First-principles data

Crystal & Symmetry & System & Theory & Remark & Result & experiment \\
\hline
MgZnO2 & C222 & neutral Mg vacancy (site 2 of 2), 24-atom cell & r²SCAN & - & theoretical widest DOS gap near the Fermi level E_F 1.946 eV; theoretical energy gap between occupied and unoccupied states 0.125 eV & Mg0.5Zn0.5O (alloy): band gap 4.5 eV (film, metastable solid solution) \\
orthorhombic ordered W0.25Mo0.75Se1.5Te0.5 & Imm2, no. 44 & - & GW (G₀W₀@r2SCAN) & - & theoretical widest DOS gap near the Fermi level E_F 1.152 eV; theoretical energy gap between occupied and unoccupied states 1.152 eV & - \\
monoclinic ordered In0.625Al0.375N & Pm, no. 6 & substitutional carbon impurity at the nitrogen site (site 1 of 6), 1 in 16 & r²SCAN & - & theoretical widest DOS gap near the Fermi level E_F 0.990 eV; theoretical energy gap between occupied and unoccupied states 0.000 eV & - \\
orthorhombic ytterbium bromide (YbBr2) & Pbca, no. 61 & substitutional chlorine impurity at the bromine site (4-fold site), 1 in 16 & GGA-PBEsol & doubtful: two programs disagree under PBEsol & theoretical widest DOS gap near the Fermi level E_F 0.690 eV; theoretical energy gap between occupied and unoccupied states 0.690 eV & - \\
Ca2CrTaO6 & C2/m & - & GGA-PBEsol & not the ground state & theoretical widest DOS gap near the Fermi level E_F 0.903 eV; theoretical energy gap between occupied and unoccupied states 0.903 eV & - \\
trigonal ordered Sc0.375In0.25Al0.375N & P3m1, no. 156 & neutral indium vacancy (site 2 of 2), 48-atom cell & r²SCAN & - & theoretical widest DOS gap near the Fermi level E_F 0.637 eV; theoretical energy gap between occupied and unoccupied states 0.275 eV & - \\
tetragonal ordered Sc0.25Ga0.5Al0.25N & P-4m2, no. 115 & - & DD-RSH-CAM & - & theoretical widest DOS gap near the Fermi level E_F 3.893 eV; theoretical energy gap between occupied and unoccupied states 3.893 eV & - \\
monoclinic ZrPtSSe3 & Pm, no. 6 & neutral sulfur on the platinum site, 24-atom cell & DFT-LDA & - & theoretical widest DOS gap near the Fermi level E_F 0.282 eV; theoretical energy gap between occupied and unoccupied states 0.282 eV & - \\
monoclinic CoP2O7 & C2, no. 5 & neutral phosphorus vacancy, 30-atom cell & HSE & - & theoretical widest DOS gap near the Fermi level E_F 1.007 eV; theoretical energy gap between occupied and unoccupied states 0.992 eV; net μ_spin per cell 6 μB; maximum local spin moment 1.213 μB & - \\
tausonite (SrTiO3) & - & substitutional calcium impurity at the strontium site, 1 in 8 & GW (G₀W₀@PBE) & doubtful: the cell's symmetry or starting geometry may have kept it from a lower structure & theoretical widest DOS gap near the Fermi level E_F 2.864 eV; theoretical energy gap between occupied and unoccupied states 2.864 eV & undoped SrTiO3 (cubic perovskite, Pm-3m): band gap 3.2 eV \\
monoclinic Na2ScSbTe4 & P2/m, no. 10 & substitutional tin impurity at the antimony site, 1 in 4 & r²SCAN & - & theoretical widest DOS gap near the Fermi level E_F 1.056 eV; theoretical energy gap between occupied and unoccupied states 0.000 eV & - \\
V2SiN2S2 & P-6m2 & - & HSE & - & theoretical widest DOS gap near the Fermi level E_F 0.288 eV; theoretical energy gap between occupied and unoccupied states 0.288 eV & - \\
orthorhombic Ga7P5As2 & Imm2, no. 44 & - & SOGGA & - & theoretical widest DOS gap near the Fermi level E_F 1.191 eV; theoretical energy gap between occupied and unoccupied states 1.191 eV & - \\
orthorhombic ordered In0.625Ga0.375As & Pmm2, no. 25 & - & HSE & - & theoretical widest DOS gap near the Fermi level E_F 0.568 eV; theoretical energy gap between occupied and unoccupied states 0.568 eV & - \\
tetragonal strontium tin oxide (Sr2SnO4) & P42/ncm, no. 138 & - & HSE & - & theoretical widest DOS gap near the Fermi level E_F 4.640 eV; theoretical energy gap between occupied and unoccupied states 4.640 eV & Sr2SnO4 (Cmce): optical gap 4.6 eV (roughly, at an unstated temperature, by optical absorption) \\
orthorhombic SrHfO3 & Pnma, no. 62 & substitutional selenium impurity at the oxygen site (site 1 of 2), 1 in 24 & GGA-PBEsol & - & theoretical widest DOS gap near the Fermi level E_F 3.460 eV; theoretical energy gap between occupied and unoccupied states 3.460 eV & SrHfO3 (Pnma): band gap 6.1 eV (film, spectroscopic ellipsometry) \\
rhombohedral intermetallic Rb2KAu3Bi2 & R-3m, no. 166 & - & DD-PBE0 & - & theoretical widest DOS gap near the Fermi level E_F 1.472 eV; theoretical energy gap between occupied and unoccupied states 1.472 eV & - \\
monoclinic ScAuOSe & P21, no. 4 & - & DD-RSH-CAM & - & theoretical widest DOS gap near the Fermi level E_F 2.433 eV; theoretical energy gap between occupied and unoccupied states 2.433 eV & - \\
4H-SnS2 & P63mc & Re substituting for Sn, 1 in 8 & r2SCAN+rVV10 & doubtful & theoretical widest DOS gap near the Fermi level E_F 0.373 eV & undoped SnS2 (4-layer polytype, P63mc): band gap 2.22 eV (optical absorption) \\
α-PbO2 & - & - & HISS & - & theoretical widest DOS gap near the Fermi level E_F 0.805 eV; theoretical energy gap between occupied and unoccupied states 0.805 eV & PbO2 (β, P42/mnm): optical gap 1.7 eV \\
Cd3Zn5S5Se3 & Pm & Bi substituting for Se (next to 3 Cd and 1 Zn), 1 in 6 & HSE & doubtful & theoretical widest DOS gap near the Fermi level E_F 0.340 eV; net μ_spin per cell 0.000 μB; maximum local spin moment 0.000 μB & - \\
rhombohedral MnB2TiO6 & R-3, no. 148 & substitutional aluminum impurity at the boron site, 25% Al & GGA-PBEsol & - & theoretical widest DOS gap near the Fermi level E_F 0.901 eV; theoretical energy gap between occupied and unoccupied states 0.901 eV & - \\
trigonal Fr11RbH4Cl8 & P3m1, no. 156 & - & LAK & - & theoretical widest DOS gap near the Fermi level E_F 2.799 eV; theoretical energy gap between occupied and unoccupied states 2.799 eV & - \\
trigonal ordered Ge0.25Si0.75 & P31m, no. 157 & neutral germanium vacancy (site 1 of 2), 72-atom cell & HSE & doubtful & theoretical widest DOS gap near the Fermi level E_F 0.365 eV; net μ_spin per cell 0.000 μB & - \\